Computed values

[r²SCAN] tetragonal Fe3CoPt4 (#123) (remark: doubtful: it includes the strain energy of another functional's geometry): E_f = -0.3 eV per atom
[RPA@r2SCAN] L10 AuCu (remark: doubtful: it includes the strain energy of another functional's geometry): E_f = -0.1 eV per atom; vs lab value: formation enthalpy -18 kJ/mol (at 320 K, by liquid tin solution calorimetry)
[PET-OMAD-S (machine-learned potential)] monoclinic SrY2Te4 (#10): E_f = -1.5 eV per atom
[BLYP] hexagonal WC (#194): E_f = 0.0 eV per atom; vs lab value: WC (α, P-6m2): formation enthalpy -9.67 kcal/mol (298.15 K)